First-principles data

| compound | symmetry | case | method | result | experiment |
|---|---|---|---|---|---|
| TiCe3Sb5 | P6_3/mcm, hexagonal | - | r2SCAN | D(E) averaged from about 0.4 eV below to about 0.4 eV above EF 0.719 states/eV per atom; spin polarisation near the Fermi level 56.18 %; largest atomic spin magnetic moment 0.968 μB | ordered moment = 2.15 μB (for Ce, the greatest amplitude in two coexisting magnetic phases, at 1.5 K, by neutron diffraction, on a powder) |
| Ti5Si4 | P4_12_12, tetragonal | Sb_Si defect (site 2 of 2), 1/16 substitution | HISS | D(E) averaged from about 0.4 eV below to about 0.4 eV above EF 0.395 states/eV per atom | - |